Computed values

Calculations on GaSb (gallium antimonide) [I-4m2] (at 1.5 GPa) with optB88-vdW yield a mean atomic volume of 24.6 Å³ per atom.
With DFT-PBEsol, we obtain for Li2AgF6 [P-421m] a mean atomic volume of 11.9 Å³ per atom.
With DFT-PBE, we obtain for KLiNb2S6 [R32] a mean atomic volume of 21.5 Å³ per atom.
With rigid-ion Morse (force field), we obtain for Ruddlesden-Popper Sr3Fe2O6 [I4/mmm] (-1.2% biaxial strain in the (110) plane) a mean atomic volume of 13.7 Å³ per atom.
Calculations on Ge2N2O [Cmc21] with SevenNet-0 (machine-learned potential) yield a mean atomic volume of 14.3 Å³ per atom. Experiment gives it a volume of 13.68 Å³/atom (diffraction).
Calculations on Rh2VSn [Fm-3m] with DFT-PBEsol yield a mean atomic volume of 15.2 Å³ per atom. In experiments on it, the volume is 14.84 Å³/atom (diffraction).
With SevenNet-l3i5 (machine-learned potential), we obtain for YBiIn2O6 [P-3m1] (+1.5% biaxial strain in the (0001) plane) a mean atomic volume of 15.3 Å³ per atom.
With EAM (force field), we obtain for AgAl [Pm] a mean atomic volume of 16.7 Å³ per atom. When AgAl (R-3m) is measured, the volume is 17.18 Å³/atom (diffraction).
Calculations on L11 PtCu [R-3m] with DFT-PBE yield a mean atomic volume of 14.0 Å³ per atom.
With MACE-MPA-0 (machine-learned potential), we obtain for Ta2CrC3 [Immm] (-1% biaxial strain in the (001) plane) a mean atomic volume of 10.2 Å³ per atom.
Calculations on 4H-zinc sulfide [P63mc] with PET-MAD-S 1.6 (machine-learned potential) yield a mean atomic volume of 19.6 Å³ per atom. Experiment gives ZnS (P63mc) a volume of 19.81 Å³/atom (4-layer polytype, diffraction).
With rigid-ion Morse (force field), we obtain for SnSiO4 [F-43m] a mean atomic volume of 22.5 Å³ per atom.
Calculations on trigonal lithium niobate (-0.8% uniaxial strain along [0001]) with PET-OMat-S+D3(BJ) (machine-learned potential) yield a mean atomic volume of 10.7 Å³ per atom. In experiments on unstrained LiNbO3 (R3c), the volume is 10.62 Å³/atom (293 K, diffraction).
Calculations on pyrochlore Bi2Sn2O7 [Fd-3m] (+3% biaxial strain in the (001) plane) with DFT-PBEsol yield a mean atomic volume of 14.1 Å³ per atom.
Calculations on rhombohedral lanthanum gallate [R-3c] (+1.5% biaxial strain in the (0001) plane) with DFT-PBEsol yield a mean atomic volume of 11.9 Å³ per atom. As measured, unstrained LaGaO3 (R-3c) has a volume of 11.91 Å³/atom (diffraction).
Calculations on FeSi-type RuSi [P213] with PET-MAD-S 1.6 (machine-learned potential) yield a mean atomic volume of 13.1 Å³ per atom.
With PBEsol+U, we obtain for La2FeAlO6 [Fm-3m] (at 5 GPa) a mean atomic volume of 11.0 Å³ per atom.
Calculations on TiCoNi2Al2 [Amm2] with MACE-MPA-0 (machine-learned potential) yield a mean atomic volume of 12.4 Å³ per atom.
Calculations on Cd6SSe5 [R3] with DFT-PBEsol yield a mean atomic volume of 27.5 Å³ per atom.
With DFT-PBE, we obtain for tetragonal perovskite barium titanate a mean atomic volume of 13.4 Å³ per atom. When BaTiO3 (P4mm) is measured, the volume is 12.85 Å³/atom (diffraction).
With DFT-r2SCAN, we obtain for Co3Ni2Si10 [C2/m] (+2.4% biaxial strain in the (001) plane) a mean atomic volume of 12.9 Å³ per atom.
Calculations on In2Cu [Fm-3m] (+0.8% uniaxial strain along [001]) with DFT (LDA) yield a mean atomic volume of 20.0 Å³ per atom.
Calculations on antifluorite Be2Si (-0.5% biaxial strain in the (001) plane) with DFT-PBEsol yield a mean atomic volume of 12.1 Å³ per atom.
Calculations on KSb2 [Fd-3m] with LAK yield a mean atomic volume of 33.8 Å³ per atom.
With SevenNet-0 (machine-learned potential), we obtain for Mg3InAlO6 [R3m] a mean atomic volume of 12.3 Å³ per atom.
Calculations on Sr2ZrNbO6 [I4/m] with DFT-PBE yield a mean atomic volume of 13.8 Å³ per atom.
Calculations on AuCuSnBi [P3m1] (-2% biaxial strain in the (11-20) plane) with DFT-PBE yield a mean atomic volume of 22.7 Å³ per atom.
With AM05, we obtain for bcc niobium a mean atomic volume of 17.5 Å³ per atom. As measured, it has a volume of 17.98 Å³/atom (diffraction).
Calculations on SnPt3SSe7 [P3m1] (+2.4% biaxial strain in the (0001) plane) with PBE+D3(BJ) yield a mean atomic volume of 21.1 Å³ per atom.
With DFT-r2SCAN, we obtain for Ti2GaAl [P4/mmm] a mean atomic volume of 15.8 Å³ per atom.
Calculations on La4O4SSe [P2/m] (+2.4% biaxial strain in the (001) plane) with DFT-PBE yield a mean atomic volume of 21.2 Å³ per atom.
Calculations on Cs3Sb (cesium antimonide) [Fm-3m] (at 2 GPa) with DFT (LDA) yield a mean atomic volume of 38.6 Å³ per atom.